| Compound | Space group | Case | experiment | Functional | Cell volume per atom [Å³/atom] |
|---|---|---|---|---|---|
| Bi2O2Se | I4/mmm, #139 | +0.8% biaxial strain in the (110) plane | unstrained Bi2O2Se (I4/mmm): volume = 18.49 Å³/atom (diffraction) | RPBE | 20.6 |
| HAlO2 | Pmn2_1, #31 | at 2.5 GPa | HAlO2 (Pmn21) at ambient pressure: volume = 7.05 Å³/atom (diffraction) | PBE+D3 | 7.0 |